Calculated properties

When the point defect Co_{Ag} in LaAgCdP2 [P3m1] (1/9 substitution) is calculated with r2SCAN meta-GGA, the substitutional energy is 0.29 eV.

When the RaSr2F6 (100) surface [I4/mmm] (slab thickness = 8.4 Å) is calculated with HLE16, the CBM depth below vacuum is 1.19 eV.

When a neutral Ca interstitial in CaPt3P [I4mm] (25-atom cell) is calculated with DFT (PBEsol), the density of states within about 0.4 eV of the Fermi energy is 0.380 states/eV per atom.

When an ultrathin sheet of WSTe is calculated with vdW-DF-cx, the CBM depth below vacuum is 3.72 eV.

When the point defect Hf_{Nb} in Ba3SrNb2O9 [P-3m1] (1/4 substitution) is calculated with DFT-LDA (remark: doubtful: it includes the strain energy of another functional's geometry), the substitutional energy is 0.72 eV.

When the point defect Cd_{Sc} in Li2ScMnS4 [P2/m] (1/4 substitution) is calculated with HSE06 hybrid DFT, the substitutional energy is 5.22 eV.

We ran HSE06 hybrid DFT on the (10-10) surface of Ag2V3S6Te [P-62m] (14.1 Å film) (remark: doubtful: it includes the strain energy of another functional's geometry) and found that its surface energy is 0.89 J/m².

We ran r2SCAN meta-GGA on ThCr2Si2-type LaCo2Si2 [I4/mmm] and found that its a-axis lattice constant is 3.942 Å and its lattice constant c is 10.29 Å. As measured, it has a = 4.018, c = 10.08 Å (diffraction).

We ran r²SCAN+rVV10 on Ba substituting for K in KPbF2Br [C2/c] (1 in 6) and found that its substitutional energy is -0.25 eV.

We ran r2SCAN meta-GGA on the AgGaTe2 (010) surface [P21/c] (slab thickness = 4.1 Å) and found that its CBM depth below vacuum is 3.47 eV.

We ran HSE06 hybrid DFT on Ga2GeTe [I-42d] and found that its computed band gap is 0.97 eV.

We ran HSE06 hybrid DFT on the Ti2CAs (11-20) surface [R-3m] (slab thickness = 6.3 Å) (remark: doubtful: it includes the strain energy of another functional's geometry) and found that its surface energy is 1.98 J/m².

We ran MS-B86bl on the neutral point defect Ru_{P} in YbRu2P2 [I4/mmm] (25 atoms/cell) and found that its density of states within about 0.4 eV of the Fermi energy is 0.542 states/eV per atom.

We ran TM on Cr2WMoN4 [P3m1] (remark: doubtful: it includes the strain energy of another functional's geometry) and found that its formation energy is -0.47 eV/atom.

When the point defect Ta_{Mn} (site 1 of 2) in ZnMnSiO5 [P-1] (1/4 substitution) is calculated with r2SCAN meta-GGA (remark: not the ground state), the substitutional energy is -4.03 eV.

We ran PET-OMat-S (machine-learned potential) on the CsCl-type CaPd (110) surface [Pm-3m] (slab thickness = 9.8 Å) and found that its surface energy is 0.63 J/m².